ThGa2 in I41/amd by HSE06 with spin–orbit coupling -> undoped electrical conductivity over relaxation time at room temperature 9.9 ×10¹⁸ per Ω m s, undoped electrical conductivity over relaxation time at 600 K 29 ×10¹⁸ per Ω m s, undoped electrical conductivity over relaxation time at 900 K 55 ×10¹⁸ per Ω m s
2H-NbSe2 by r2SCAN+rVV10 -> average volume per atom 23 Å3/atom [measured: volume = 21.44 Å³/atom (diffraction)]